Cr2SiO4 [Fddd]; r2SCAN0 (remark: in its own antiferromagnetic order); net magnetization 0.00 μB per atom
CsTi3Bi5 [P6/mmm]; LAK; net magnetization 0.00 μB per atom
orthorhombic LiCuVO4 [Imma, orthorhombic]; revPBE+D3 (remark: in its own antiferromagnetic order); net magnetization 0.00 μB per atom; vs experiment: saturation moment per atom 0.1643 μB (single crystal, in a saturating field, along c, 1.3 K, pulsed-field magnetisation)
cubic Ni2MnIn [Fm-3m, cubic]; BLYP; net magnetization 1.06 μB per atom; vs experiment: saturation moment per atom 1.1 μB
rhombohedral YbFe2O4 [R-3m, rhombohedral]; revPBE; net magnetization 0.07 μB per atom
monoclinic V6O13 [C2/m, monoclinic]; GGA-PBEsol (remark: in its own antiferromagnetic order); net magnetization 0.00 μB per atom
NaCrSi2O6 pyroxene; vdW-DF2 (remark: in its own antiferromagnetic order); net magnetization 0.00 μB per atom
α-LiFePO4; GGA-PBE (remark: in its own antiferromagnetic order); net magnetization 0.00 μB per atom; vs experiment: saturation moment per atom 0.6286 μB (orthorhombic olivine, single crystal, in a saturating field, 5 K, pulsed-field magnetization)
L12 ScRh3; vdW-DF-cx; net magnetization 0.00 μB per atom
orthorhombic Mn2O3 [Pbca, orthorhombic]; r2SCAN0 (remark: in its own antiferromagnetic order); net magnetization 0.00 μB per atom
RuO2 [Pa-3]; B3LYP (remark: in its own antiferromagnetic order); net magnetization 0.00 μB per atom
half-Heusler TiCoSn; r2SCAN+D4 (remark: in its own antiferromagnetic order); net magnetization 0.00 μB per atom; vs experiment: saturation moment per atom 0.119 μB (C1_b half-Heusler)